Relaxed structures from a DFT study of Sc on Ta's site in LiTaO3 (R3c)

They can include metastable forms and reference structures, such as a clean host or a free molecule. Learned potentials proposed many of the starting structures, and made any amorphous part.

A periodic cell (Li16O48ScTa15, charge +1, atomic moments summing to 0.9 μB), relaxed in r2SCAN with forces of up to 0.53 eV/Å left:
80
Lattice="5.1374 -8.8982 0 -5.1374 -8.8982 0 -5.1374 -2.9661 -9.201" pbc="T T T"
Li -7.712 -16.153 -9.153
Li -7.67 -7.375 -9.194
Li -5.12 -11.926 -9.127
Ta -2.732 -10.126 -8.724
Ta -5.163 -14.871 -8.515
Ta -7.692 -10.369 -8.516
Ta -5.11 -5.899 -8.461
O -4.243 -19.328 -7.672
O -6.811 -15.076 -7.553
O -4.437 -4.377 -7.576
O -4.131 -16.118 -7.487
O -1.637 -15.068 -7.527
O -4.603 -13.292 -7.546
O -6.735 -11.676 -7.493
O -4.153 -10.605 -7.518
O -1.925 -8.907 -7.493
O -7.03 -8.845 -7.521
O -4.125 -7.259 -7.518
Li -2.923 -13.755 -6.935
Li -7.68 -13.386 -6.909
Li -5.101 -8.909 -6.863
Li -0.058 -8.863 -6.88
O -1.53 -12.651 -6.458
Ta -2.526 -16.369 -6.2
Ta -5.16 -11.873 -6.18
Sc 0.338 -11.66 -6.221
Ta -2.572 -7.399 -6.169
O -0.991 -13.098 -5.278
O -3.158 -14.764 -5.226
O -6.08 -13.215 -5.186
O -3.524 -12.055 -5.177
O -5.773 -10.31 -5.237
O -0.636 -10.216 -5.2
O -3.572 -8.731 -5.204
O -6.059 -7.605 -5.172
O -0.922 -7.58 -5.225
O -3.214 -5.86 -5.231
O -3.517 -17.602 -5.146
O -3.239 -3.069 -5.129
Li -2.515 -10.384 -4.669
Li -5.135 -14.875 -4.637
Li -2.498 -19.21 -4.477
Li -5.065 -6.019 -4.496
Ta -5.112 -8.943 -3.887
Ta -0.047 -8.931 -3.902
Ta -2.597 -4.366 -3.899
Ta -2.701 -13.339 -3.824
Li -2.581 -16.331 -3.021
O -1.58 -14.637 -2.955
O 0.883 -13.555 -2.962
O -1.908 -11.822 -2.952
O -1.639 -18.034 -2.922
O -4.291 -13.492 -2.901
O -4.14 -10.238 -2.901
O -1.672 -9.075 -2.903
O -4.529 -7.373 -2.913
O 0.637 -7.3 -2.945
O -1.62 -5.806 -2.917
O 1.009 -10.158 -2.839
O -1.908 -2.946 -2.805
Li 0.004 -11.852 -2.293
Li -2.642 -7.439 -2.308
Li -0.023 -2.936 -2.155
Ta -0.171 -5.935 -1.675
Ta 0.002 -14.85 -1.585
Ta -2.549 -10.383 -1.606
Ta 2.576 -10.372 -1.547
O -3.459 -6.105 -0.689
O -0.66 -13.313 -0.631
O -3.578 -11.686 -0.638
O 1.565 -11.696 -0.589
O -0.921 -10.609 -0.635
O -3.167 -8.828 -0.65
O -0.946 -7.277 -0.591
O 1.616 -5.948 -0.639
O -0.644 -4.393 -0.636
O -0.908 -1.658 -0.584
O -0.983 -16.157 -0.54
O 2.007 -8.874 -0.453
Li -5.023 -8.913 -0.092

A periodic cell (Li16O48ScTa15, charge +2), relaxed in HSE06 with forces of up to 0.14 eV/Å left:
80
Lattice="5.1374 -8.8982 0 -5.1374 -8.8982 0 -5.1374 -2.9661 -9.201" pbc="T T T"
Li -7.594 -16.406 -9.135
Li -5.109 -11.888 -9.142
Ta -5.019 -6.141 -8.779
Ta -5.151 -14.797 -8.473
Ta -2.597 -10.362 -8.465
Ta -7.697 -10.333 -8.439
O -1.584 -11.659 -7.57
O -4.212 -19.295 -7.548
O -4.002 -16.011 -7.476
O -6.743 -15.043 -7.486
O -4.534 -13.233 -7.549
O -4.218 -10.571 -7.479
O -7.064 -8.757 -7.515
O -1.925 -8.816 -7.543
O -4.129 -7.259 -7.519
O -6.732 -11.644 -7.423
O -4.63 -4.604 -7.295
O -1.395 -14.679 -7.224
Li -5.17 -17.64 -6.982
Li -2.693 -13.153 -7.008
Li -5.133 -8.878 -6.863
Li -2.518 -4.459 -6.709
O -0.463 -13.998 -6.38
Sc 0.058 -11.599 -6.284
Ta -5.149 -11.86 -6.168
Ta -2.568 -7.441 -6.162
Ta -2.599 -16.361 -6.073
O -3.559 -17.638 -5.154
O -6.1 -13.173 -5.185
O -3.407 -12.148 -5.249
O -5.733 -10.357 -5.154
O -3.563 -8.732 -5.187
O -6.054 -7.658 -5.196
O -0.903 -7.641 -5.226
O -3.144 -5.913 -5.184
O -3.468 -3.219 -5.174
O -3.108 -14.756 -5.136
O -0.741 -10.292 -5.059
Li -2.615 -10.428 -4.627
Li -0.124 -5.977 -4.606
Li -5.003 -6.125 -4.487
Li -2.558 -1.552 -4.515
Ta -0.056 -8.97 -3.897
Ta -5.142 -8.911 -3.856
Ta -2.624 -4.381 -3.895
Ta -2.778 -13.324 -3.734
O -1.544 -14.563 -2.968
O -1.614 -18.01 -2.869
O 0.907 -13.552 -2.911
O -1.942 -11.803 -2.941
O -4.112 -10.204 -2.873
O 1.001 -10.176 -2.861
O -4.517 -7.349 -2.931
O 0.639 -7.329 -2.93
O -1.554 -5.737 -2.889
O -1.954 -2.886 -2.897
O -4.314 -13.446 -2.79
O -1.653 -9.015 -2.803
Li -5.239 -11.746 -2.49
Li -0.016 -11.862 -2.291
Li -2.635 -7.293 -2.329
Li 2.581 -7.424 -2.247
Ta -0.015 -14.821 -1.587
Ta -2.526 -10.276 -1.593
Ta -0.046 -6.093 -1.627
Ta 2.56 -10.373 -1.548
O -1.067 -16.103 -0.671
O -3.491 -6.196 -0.663
O -0.576 -13.3 -0.569
O -3.5 -11.75 -0.6
O 1.589 -11.683 -0.577
O -0.922 -10.601 -0.614
O 1.932 -8.838 -0.606
O -1.023 -7.31 -0.581
O 1.586 -6.114 -0.617
O -0.894 -1.741 -0.594
O -3.24 -8.927 -0.477
O -0.768 -4.481 -0.545
Li 2.421 -13.416 -0.137
Li 5.024 -8.843 -0.081

A periodic cell (Li16O48ScTa15, charge +1, net moment 1 μB), relaxed in HSE06 with forces of up to 0.35 eV/Å left:
80
Lattice="5.1374 -8.8982 0 -5.1374 -8.8982 0 -5.1374 -2.9661 -9.201" pbc="T T T"
Li -5.135 -11.924 -9.176
Li -2.573 -7.399 -9.146
Ta -5.148 -14.851 -8.486
Ta -7.704 -10.359 -8.455
Ta -2.63 -10.379 -8.502
Ta -5.109 -5.898 -8.497
O -4.21 -19.256 -7.577
O -1.795 -11.81 -7.611
O -4.493 -4.353 -7.649
O -4.097 -16.071 -7.473
O -6.784 -15.069 -7.534
O -1.612 -15.016 -7.539
O -4.585 -13.282 -7.52
O -4.27 -10.587 -7.526
O -1.957 -8.892 -7.499
O -7.02 -8.821 -7.513
O -4.12 -7.215 -7.511
O -6.792 -11.686 -7.415
Li -7.73 -13.415 -7.063
Li -2.713 -13.428 -7.028
Li -5.111 -8.876 -6.876
Li -5.131 -17.661 -6.831
Sc -0.169 -11.599 -6.565
Ta -2.485 -16.305 -6.197
Ta -5.16 -11.857 -6.176
Ta -2.569 -7.427 -6.183
O -3.532 -17.527 -5.191
O -2.988 -14.661 -5.245
O -6.208 -13.133 -5.178
O -3.481 -12.104 -5.217
O -5.766 -10.33 -5.2
O -0.682 -10.195 -5.224
O -3.555 -8.73 -5.201
O -6.013 -7.625 -5.206
O -0.916 -7.562 -5.241
O -3.174 -5.891 -5.186
O -0.113 -13.067 -5.025
O 1.022 -12.407 -4.992
Li -5.095 -14.897 -4.599
Li -2.535 -10.389 -4.594
Li -2.484 -19.066 -4.423
Li -5.045 -6.096 -4.409
Ta -5.108 -8.922 -3.873
Ta -0.046 -8.923 -3.933
Ta -2.722 -13.341 -3.777
Ta -2.506 -4.593 -3.775
O -1.902 -11.812 -2.98
O 1.01 -10.208 -2.97
O 0.625 -7.304 -2.952
O -2.021 -2.92 -3.007
O -1.627 -18.018 -2.932
O -1.546 -14.587 -2.927
O -4.294 -13.518 -2.898
O -4.121 -10.22 -2.901
O -1.632 -9.081 -2.881
O -4.521 -7.385 -2.894
O 1.005 -13.619 -2.792
O -1.573 -5.86 -2.837
Li -2.581 -16.327 -2.341
Li 0.018 -11.883 -2.301
Li -2.611 -7.477 -2.207
Li -0.078 -2.935 -2.21
Ta -2.542 -10.38 -1.589
Ta 2.521 -10.372 -1.598
Ta 0.001 -14.853 -1.53
Ta 0.004 -6.022 -1.515
O 1.878 -8.837 -0.686
O -0.95 -1.742 -0.703
O -1.017 -16.178 -0.613
O -0.637 -13.332 -0.57
O -3.55 -11.702 -0.647
O 1.553 -11.684 -0.614
O -0.921 -10.616 -0.625
O -3.164 -8.856 -0.607
O -3.466 -6.158 -0.627
O 1.672 -6.117 -0.629
O -0.616 -4.433 -0.642
O -0.963 -7.297 -0.548
Li -5.129 -8.973 -0.242
Li -2.526 -4.428 -0.007

A periodic cell (Li16O48ScTa15), relaxed in HSE06 with forces of up to 0.23 eV/Å left:
80
Lattice="5.1374 -8.8982 0 -5.1374 -8.8982 0 -5.1374 -2.9661 -9.201" pbc="T T T"
Li -2.623 -16.314 -9.178
Li -5.113 -11.895 -9.157
Li -0.096 -11.76 -9.169
Li -2.565 -7.432 -9.148
Ta -5.215 -6.115 -8.566
Ta -5.157 -14.834 -8.464
Ta -7.703 -10.389 -8.456
Ta -2.574 -10.355 -8.484
O -4.214 -19.404 -7.603
O -1.728 -15.151 -7.614
O -1.567 -11.627 -7.606
O -4.173 -16.137 -7.481
O -6.793 -15.013 -7.51
O -4.483 -13.294 -7.537
O -6.694 -11.699 -7.474
O -4.211 -10.582 -7.517
O -7.074 -8.879 -7.49
O -1.929 -8.805 -7.546
O -4.156 -7.285 -7.508
O -4.758 -4.628 -7.144
Li -2.418 -13.324 -6.972
Li -0.033 -8.845 -6.889
Li -5.137 -8.927 -6.837
Li -2.56 -4.438 -6.715
Ta -2.574 -16.317 -6.175
Ta -5.096 -11.887 -6.196
Sc 0.074 -11.651 -6.201
Ta -2.562 -7.415 -6.171
O -0.489 -13.59 -5.954
O -3.376 -12.114 -5.259
O -3.585 -17.612 -5.205
O -3.119 -14.745 -5.198
O -6.045 -13.18 -5.185
O -5.696 -10.363 -5.199
O -3.56 -8.713 -5.196
O -6.077 -7.673 -5.221
O -0.93 -7.609 -5.21
O -3.127 -5.884 -5.198
O -3.339 -3.138 -5.177
O -0.745 -10.245 -5.102
Li -7.663 -10.363 -4.558
Li -2.587 -10.382 -4.568
Li -5.051 -6.012 -4.625
Li -0.083 -5.985 -4.58
Ta -0.039 -8.951 -3.896
Ta -5.135 -8.903 -3.876
Ta -2.585 -4.352 -3.901
Ta -2.74 -13.332 -3.792
O -1.526 -14.57 -3.013
O 0.652 -7.314 -2.952
O -1.617 -18.015 -2.904
O 0.937 -13.52 -2.925
O -1.941 -11.821 -2.932
O -4.12 -10.208 -2.899
O 1.012 -10.185 -2.887
O -4.509 -7.346 -2.949
O -1.538 -5.74 -2.913
O -4.267 -13.463 -2.837
O -1.634 -9.063 -2.816
O -1.9 -2.902 -2.85
Li -2.546 -16.298 -2.268
Li -2.601 -7.356 -2.315
Li -0.051 -2.884 -2.251
Li -0.008 -11.844 -2.241
Ta 0.021 -14.798 -1.608
Ta -2.574 -10.348 -1.558
Ta -0.047 -6.059 -1.615
Ta 2.562 -10.373 -1.55
O -1.048 -16.08 -0.697
O -3.486 -6.154 -0.657
O -0.62 -13.286 -0.622
O 1.548 -11.675 -0.605
O -0.947 -10.6 -0.604
O -3.241 -8.885 -0.558
O 1.927 -8.825 -0.635
O -1.01 -7.31 -0.612
O 1.605 -6.106 -0.648
O -0.691 -4.462 -0.61
O -0.937 -1.691 -0.553
O -3.61 -11.647 -0.529

A periodic cell (Li16O48ScTa15, charge -2), relaxed in HSE06 with forces of up to 0.43 eV/Å left:
80
Lattice="5.1374 -8.8982 0 -5.1374 -8.8982 0 -5.1374 -2.9661 -9.201" pbc="T T T"
Li -5.15 -11.831 -9.189
Li -7.663 -7.419 -9.191
Li -2.584 -7.45 -9.191
Li 0 -11.86 -9.059
Ta -5.139 -14.834 -8.474
Ta -7.721 -10.377 -8.473
Ta -2.566 -10.401 -8.474
Ta -5.119 -5.919 -8.471
O -4.195 -19.435 -7.576
O -1.618 -11.711 -7.574
O -4.453 -4.445 -7.577
O -4.142 -16.144 -7.511
O -1.636 -15.055 -7.522
O -6.771 -15.032 -7.516
O -4.494 -13.307 -7.52
O -6.689 -11.686 -7.517
O -4.217 -10.59 -7.522
O -7.062 -8.842 -7.526
O -1.943 -8.845 -7.525
O -4.131 -7.258 -7.518
Li -5.138 -8.901 -6.9
Li -2.494 -13.343 -6.849
Li -0.024 -8.963 -6.844
Li -2.609 -4.404 -6.85
Ta -2.58 -16.313 -6.176
Ta -5.13 -11.881 -6.177
Sc 0.002 -11.871 -6.196
Ta -2.56 -7.407 -6.179
O -3.553 -17.628 -5.211
O -3.232 -14.809 -5.22
O -1.068 -13.266 -5.188
O -6.102 -13.191 -5.214
O -3.506 -12.06 -5.208
O -5.759 -10.337 -5.218
O -0.672 -10.237 -5.189
O -3.567 -8.72 -5.21
O -6.071 -7.63 -5.211
O -0.935 -7.59 -5.213
O -3.206 -5.9 -5.215
O -3.39 -3.188 -5.183
Li -0.011 -14.811 -4.594
Li -2.541 -10.374 -4.582
Li 2.56 -10.401 -4.589
Li 0.004 -5.932 -4.515
Ta -2.505 -13.346 -3.915
Ta -0.027 -8.954 -3.911
Ta -5.14 -8.902 -3.884
Ta -2.603 -4.397 -3.913
O -1.631 -18.008 -2.918
O -1.571 -14.67 -2.88
O -4.197 -13.572 -2.94
O 0.925 -13.558 -2.909
O -1.929 -11.812 -2.91
O -4.135 -10.204 -2.915
O 1.009 -10.217 -2.906
O -1.645 -9.1 -2.883
O -4.503 -7.373 -2.921
O 0.624 -7.368 -2.938
O -1.556 -5.749 -2.934
O -1.915 -2.922 -2.881
Li 0.001 -11.867 -2.28
Li -2.539 -7.381 -2.262
Li 2.526 -7.407 -2.26
Li 0.018 -3.01 -2.262
Ta 0 -14.839 -1.58
Ta -2.573 -10.38 -1.576
Ta 2.577 -10.382 -1.578
Ta 0.003 -5.933 -1.633
O -0.991 -16.139 -0.612
O -0.622 -13.302 -0.613
O -3.565 -11.711 -0.64
O 1.567 -11.687 -0.606
O -0.934 -10.596 -0.606
O -3.201 -8.861 -0.615
O 1.925 -8.848 -0.643
O -1.012 -7.234 -0.64
O 1.637 -6.16 -0.637
O -3.485 -6.133 -0.639
O -0.613 -4.398 -0.639
O -0.937 -1.691 -0.609

A periodic cell (Li16O48ScTa15, charge -1, net moment 1 μB), relaxed in HSE06:
80
Lattice="5.1374 -8.8982 0 -5.1374 -8.8982 0 -5.1374 -2.9661 -9.201" pbc="T T T"
Li -5.136 -11.866 -9.18
Li -2.592 -7.46 -9.184
Li -0.012 -11.878 -9.103
Ta -5.156 -14.844 -8.483
Ta -7.709 -10.377 -8.48
Ta -2.573 -10.4 -8.473
Ta -5.108 -5.922 -8.477
O -4.208 -19.388 -7.599
O -1.626 -11.724 -7.559
O -4.45 -4.423 -7.593
O -4.126 -16.117 -7.499
O -6.777 -15.036 -7.516
O -1.62 -15.019 -7.511
O -4.52 -13.293 -7.538
O -6.707 -11.677 -7.495
O -4.218 -10.594 -7.514
O -7.055 -8.831 -7.531
O -1.941 -8.847 -7.531
O -4.126 -7.254 -7.516
Li -2.611 -13.337 -7.024
Li -5.12 -8.902 -6.902
Li -0.026 -8.909 -6.848
Li -2.608 -4.419 -6.842
Sc 0.063 -11.782 -6.275
Ta -2.544 -16.319 -6.195
Ta -5.126 -11.887 -6.175
Ta -2.563 -7.422 -6.176
O -3.544 -17.589 -5.204
O -3.124 -14.743 -5.231
O -6.097 -13.191 -5.201
O -3.471 -12.09 -5.224
O -5.756 -10.348 -5.211
O -0.651 -10.233 -5.189
O -3.561 -8.731 -5.207
O -6.051 -7.646 -5.223
O -0.927 -7.592 -5.224
O -3.192 -5.904 -5.214
O -3.402 -3.192 -5.185
O -0.927 -13.325 -5.116
Li -2.525 -10.397 -4.62
Li 2.558 -10.4 -4.583
Li -5.067 -6.031 -4.545
Li -0.025 -5.959 -4.529
Ta -5.141 -8.923 -3.885
Ta -0.031 -8.944 -3.911
Ta -2.611 -4.399 -3.911
Ta -2.634 -13.363 -3.822
O 0.617 -7.333 -2.953
O -1.63 -18.014 -2.917
O -1.62 -14.655 -2.851
O 0.895 -13.562 -2.932
O -4.25 -13.526 -2.907
O -1.907 -11.826 -2.949
O -4.13 -10.216 -2.912
O 1.011 -10.199 -2.907
O -1.643 -9.096 -2.885
O -4.525 -7.368 -2.932
O -1.572 -5.747 -2.915
O -1.931 -2.924 -2.884
Li 0.006 -11.859 -2.271
Li -2.566 -7.384 -2.293
Li 2.51 -7.419 -2.25
Li -0.033 -2.978 -2.212
Ta -0.003 -14.847 -1.579
Ta -2.568 -10.373 -1.587
Ta 2.568 -10.385 -1.58
Ta -0.041 -5.968 -1.595
O -3.563 -11.716 -0.652
O -3.485 -6.14 -0.651
O -0.999 -16.143 -0.611
O -0.622 -13.309 -0.605
O 1.561 -11.686 -0.609
O -0.934 -10.608 -0.622
O -3.195 -8.868 -0.61
O 1.927 -8.847 -0.639
O -1.014 -7.271 -0.625
O 1.616 -6.163 -0.634
O -0.625 -4.413 -0.625
O -0.933 -1.701 -0.621
Li -2.536 -4.438 -0.008

A periodic cell (Li16O48ScTa15, charge +4, net moment 2 μB), relaxed in HSE06 with forces of up to 0.13 eV/Å left:
80
Lattice="5.1374 -8.8982 0 -5.1374 -8.8982 0 -5.1374 -2.9661 -9.201" pbc="T T T"
Li -5.106 -11.917 -9.154
Li -7.543 -16.4 -9.12
Ta -4.997 -6.184 -8.902
Ta -5.125 -14.789 -8.483
Ta -2.604 -10.378 -8.456
Ta -7.703 -10.32 -8.441
O -4.245 -19.204 -7.582
O -3.981 -15.983 -7.455
O -6.724 -15.09 -7.503
O -4.6 -13.212 -7.536
O -1.616 -11.719 -7.549
O -4.237 -10.574 -7.476
O -1.95 -8.84 -7.512
O -7.057 -8.736 -7.512
O -4.139 -7.201 -7.537
O -6.824 -11.639 -7.362
O -1.323 -14.713 -7.235
O -4.668 -4.624 -7.223
Li -5.18 -17.534 -7.047
Li -2.815 -13.154 -6.935
Li -5.133 -8.843 -6.859
Li -7.467 -13.472 -6.762
O -0.499 -13.992 -6.467
Sc -0.03 -11.428 -6.351
Ta -5.176 -11.808 -6.166
Ta -2.569 -7.434 -6.16
Ta -2.606 -16.403 -6.048
O -3.064 -14.73 -5.178
O -6.178 -13.139 -5.181
O -3.479 -12.149 -5.221
O -3.575 -8.711 -5.19
O -6.052 -7.622 -5.181
O -0.91 -7.626 -5.21
O -3.165 -5.849 -5.233
O -3.57 -17.661 -5.136
O -5.756 -10.324 -5.144
O -3.528 -3.081 -5.103
O -0.785 -10.28 -5.032
Li -5.182 -14.864 -4.696
Li -2.658 -10.432 -4.599
Li -4.987 -6.117 -4.399
Li -2.501 -1.476 -4.433
Ta -0.066 -8.961 -3.872
Ta -5.126 -8.891 -3.853
Ta -2.529 -4.514 -3.801
Ta -2.781 -13.341 -3.726
O 0.901 -13.539 -2.976
O -1.955 -11.807 -2.957
O -1.599 -18.037 -2.856
O -1.552 -14.57 -2.949
O -4.098 -10.187 -2.883
O 1.008 -10.194 -2.863
O 0.671 -7.352 -2.923
O -4.513 -7.341 -2.914
O -1.573 -5.822 -2.866
O -1.96 -2.937 -2.88
O -4.338 -13.5 -2.813
O -1.643 -9.001 -2.778
Li -5.217 -11.745 -2.634
Li -2.509 -16.348 -2.272
Li -0.034 -11.883 -2.302
Li -2.66 -7.351 -2.256
Ta -0.02 -14.819 -1.578
Ta 2.55 -10.382 -1.55
Ta -2.51 -10.279 -1.599
Ta 0.013 -6.148 -1.597
O -1.067 -16.091 -0.653
O -3.463 -11.797 -0.655
O -3.476 -6.193 -0.684
O -0.552 -13.294 -0.573
O 1.612 -11.687 -0.553
O -0.911 -10.607 -0.622
O 1.944 -8.847 -0.601
O 1.601 -6.114 -0.583
O -0.769 -4.524 -0.598
O -0.877 -1.757 -0.566
O -3.235 -8.938 -0.466
O -1 -7.324 -0.548
Li -0.09 -17.733 -0.245
Li 2.41 -13.431 -0.103

A periodic cell (Li16O48ScTa15, charge +3, net moment 1 μB), relaxed in HSE06 with forces of up to 0.29 eV/Å left:
80
Lattice="5.1374 -8.8982 0 -5.1374 -8.8982 0 -5.1374 -2.9661 -9.201" pbc="T T T"
Li -7.652 -16.276 -9.192
Li -2.567 -16.304 -9.165
Li -5.123 -11.9 -9.174
Ta -5.113 -14.831 -8.488
Ta -7.711 -10.359 -8.467
Ta -2.611 -10.386 -8.499
Ta -5.082 -5.952 -8.493
O -1.838 -11.871 -7.634
O -4.173 -19.262 -7.48
O -4.053 -16.059 -7.481
O -6.722 -15.145 -7.5
O -1.551 -14.978 -7.466
O -4.595 -13.288 -7.484
O -4.254 -10.59 -7.521
O -7.027 -8.805 -7.515
O -4.083 -7.295 -7.518
O -4.268 -4.537 -7.54
O -6.775 -11.671 -7.439
O -1.893 -8.962 -7.445
Li -5.081 -17.625 -6.975
Li -7.552 -13.464 -7.011
Li -2.743 -13.433 -6.967
Sc -0.09 -11.887 -6.943
Li -5.123 -8.902 -6.926
Ta -2.473 -16.313 -6.197
Ta -5.167 -11.809 -6.182
Ta -2.574 -7.468 -6.201
O -3.539 -17.552 -5.179
O -3.078 -14.693 -5.244
O -6.238 -13.137 -5.218
O -3.543 -12.099 -5.176
O -5.791 -10.299 -5.198
O -3.54 -8.767 -5.195
O -0.886 -7.747 -5.235
O -5.999 -7.577 -5.192
O -3.126 -5.887 -5.2
Li -5.091 -14.842 -5.09
O -0.664 -12.888 -5.079
O -0.543 -10.702 -5.07
O -0.129 -11.806 -4.468
Li -2.458 -19.044 -4.387
Li -2.74 -10.425 -4.428
Li -5.009 -5.975 -4.446
Ta -5.104 -8.873 -3.92
Ta -2.745 -13.376 -3.779
Ta 0.097 -8.735 -3.783
Ta -2.415 -4.649 -3.754
O 0.988 -13.607 -2.955
O 1.073 -10.167 -2.964
O -2.002 -2.953 -2.988
O -1.562 -18.023 -2.873
O -1.554 -14.59 -2.922
O -4.307 -13.531 -2.855
O -2.006 -11.815 -2.927
O -4.116 -10.139 -2.862
O -1.555 -9.14 -2.926
O -4.51 -7.382 -2.866
O 0.739 -7.306 -2.846
O -1.532 -5.919 -2.817
Li -2.458 -16.315 -2.256
Li -0.037 -2.879 -2.264
Li 0.047 -11.877 -2.188
Li -2.594 -7.524 -2.214
Ta 0.017 -14.811 -1.56
Ta -2.526 -10.398 -1.562
Ta 2.561 -10.385 -1.57
Ta 0.022 -5.95 -1.445
Li -5.117 -8.909 -1.063
O 1.911 -8.837 -0.687
O -0.905 -1.736 -0.659
O -1.005 -16.134 -0.635
O -0.608 -13.278 -0.621
O -3.543 -11.712 -0.638
O 1.571 -11.696 -0.613
O -0.898 -10.598 -0.602
O -3.161 -8.826 -0.632
O -3.475 -6.125 -0.618
O 1.68 -6.093 -0.573
O -0.649 -4.424 -0.573
O -0.948 -7.27 -0.539

A periodic cell (Li16O48ScTa15, charge +2), relaxed in DD-RSH-CAM with forces of up to 0.13 eV/Å left:
80
Lattice="5.1374 -8.8982 0 -5.1374 -8.8982 0 -5.1374 -2.9661 -9.201" pbc="T T T"
Li -5.106 -11.889 -9.151
Li -7.589 -16.41 -9.14
Ta -5.019 -6.134 -8.775
Ta -5.145 -14.794 -8.474
Ta -2.595 -10.364 -8.468
Ta -7.696 -10.327 -8.442
O -1.576 -11.644 -7.567
O -4.198 -19.303 -7.547
O -3.996 -15.995 -7.471
O -6.726 -15.06 -7.482
O -4.546 -13.233 -7.548
O -4.202 -10.586 -7.475
O -7.079 -8.754 -7.507
O -1.942 -8.817 -7.542
O -4.123 -7.241 -7.519
O -6.723 -11.621 -7.42
O -4.653 -4.605 -7.288
O -1.385 -14.682 -7.218
Li -5.174 -17.641 -7.001
Li -2.694 -13.146 -7.024
Li -5.13 -8.876 -6.873
Li -2.508 -4.459 -6.703
O -0.476 -13.999 -6.386
Sc 0.066 -11.6 -6.291
Ta -5.148 -11.861 -6.174
Ta -2.569 -7.439 -6.163
Ta -2.605 -16.358 -6.067
O -6.104 -13.158 -5.185
O -3.419 -12.164 -5.241
O -3.57 -8.714 -5.187
O -6.066 -7.672 -5.194
O -0.916 -7.656 -5.221
O -3.128 -5.912 -5.187
O -3.472 -3.23 -5.17
O -3.569 -17.62 -5.148
O -3.09 -14.761 -5.124
O -5.711 -10.363 -5.147
O -0.722 -10.3 -5.051
Li -2.609 -10.431 -4.641
Li -0.146 -5.982 -4.613
Li -4.994 -6.141 -4.499
Li -2.555 -1.557 -4.517
Ta -0.059 -8.972 -3.894
Ta -5.139 -8.911 -3.858
Ta -2.624 -4.384 -3.898
Ta -2.781 -13.331 -3.731
O -1.543 -14.544 -2.955
O -1.601 -18.026 -2.867
O 0.919 -13.564 -2.91
O -1.967 -11.809 -2.936
O -4.108 -10.187 -2.868
O 1.009 -10.161 -2.86
O -4.535 -7.348 -2.933
O 0.618 -7.33 -2.922
O -1.552 -5.725 -2.886
O -1.966 -2.89 -2.895
O -4.309 -13.457 -2.783
O -1.643 -9.032 -2.797
Li -5.243 -11.744 -2.508
Li -0.02 -11.863 -2.301
Li -2.639 -7.288 -2.341
Li 2.581 -7.432 -2.245
Ta -0.014 -14.82 -1.591
Ta 2.556 -10.373 -1.552
Ta -2.526 -10.276 -1.589
Ta -0.053 -6.091 -1.624
O -1.07 -16.085 -0.669
O -3.5 -6.201 -0.662
O -0.557 -13.304 -0.563
O -3.512 -11.731 -0.591
O 1.584 -11.67 -0.578
O -0.932 -10.617 -0.609
O 1.953 -8.842 -0.604
O -1.028 -7.292 -0.576
O 1.576 -6.13 -0.615
O -0.905 -1.756 -0.593
O -3.223 -8.925 -0.478
O -0.749 -4.48 -0.533
Li 2.421 -13.416 -0.156
Li 5.02 -8.839 -0.104

A periodic cell (Li16O48ScTa15, charge +1, net moment 1 μB), relaxed in DD-RSH-CAM with forces of up to 0.15 eV/Å left:
80
Lattice="5.1374 -8.8982 0 -5.1374 -8.8982 0 -5.1374 -2.9661 -9.201" pbc="T T T"
Li -5.133 -11.926 -9.188
Li -2.573 -7.4 -9.155
Ta -5.145 -14.854 -8.482
Ta -7.7 -10.353 -8.46
Ta -2.63 -10.379 -8.495
Ta -5.111 -5.903 -8.499
O -4.502 -4.353 -7.661
O -4.199 -19.263 -7.581
O -1.787 -11.787 -7.599
O -4.088 -16.056 -7.469
O -6.78 -15.081 -7.534
O -1.604 -15.021 -7.532
O -4.6 -13.28 -7.516
O -4.264 -10.603 -7.52
O -1.978 -8.891 -7.497
O -7.037 -8.818 -7.513
O -4.11 -7.2 -7.508
O -6.786 -11.673 -7.419
Li -7.726 -13.417 -7.102
Li -2.718 -13.418 -7.047
Li -5.115 -8.877 -6.889
Li -5.127 -17.659 -6.841
Sc -0.153 -11.601 -6.564
Ta -2.485 -16.302 -6.197
Ta -5.168 -11.857 -6.173
Ta -2.569 -7.429 -6.182
O -3.543 -17.505 -5.189
O -2.969 -14.657 -5.243
O -6.222 -13.119 -5.177
O -3.503 -12.119 -5.21
O -5.751 -10.327 -5.196
O -0.657 -10.195 -5.214
O -3.566 -8.716 -5.198
O -6.02 -7.638 -5.206
O -0.924 -7.579 -5.238
O -3.154 -5.901 -5.179
O -0.086 -13.066 -5.027
O 1.03 -12.427 -5.007
Li -2.528 -10.391 -4.607
Li 0.029 -6.02 -4.601
Li -2.474 -19.04 -4.418
Li -5.038 -6.108 -4.411
Ta -5.106 -8.924 -3.871
Ta -0.047 -8.924 -3.929
Ta -2.731 -13.34 -3.769
Ta -2.508 -4.593 -3.771
O -1.922 -11.81 -2.977
O 1.026 -10.186 -2.963
O -2.039 -2.923 -2.995
O -1.622 -18.036 -2.931
O -1.546 -14.574 -2.917
O -4.293 -13.532 -2.892
O -4.113 -10.201 -2.896
O -1.625 -9.1 -2.879
O -4.541 -7.382 -2.894
O 0.609 -7.303 -2.943
O 1 -13.636 -2.799
O -1.573 -5.847 -2.832
Li -2.587 -16.337 -2.344
Li 0.016 -11.88 -2.309
Li -2.614 -7.483 -2.218
Li -0.077 -2.934 -2.21
Ta -2.545 -10.378 -1.587
Ta 2.523 -10.376 -1.593
Ta 0 -14.851 -1.527
Ta 0.002 -6.02 -1.517
O 1.897 -8.841 -0.678
O -0.952 -1.756 -0.703
O -1.027 -16.163 -0.609
O -0.618 -13.33 -0.567
O -3.561 -11.691 -0.647
O 1.543 -11.67 -0.609
O -0.93 -10.629 -0.619
O -3.151 -8.853 -0.61
O -3.472 -6.172 -0.627
O 1.656 -6.134 -0.623
O -0.604 -4.434 -0.637
O -0.968 -7.284 -0.547
Li -5.129 -8.974 -0.267
Li -2.523 -4.424 -0.015
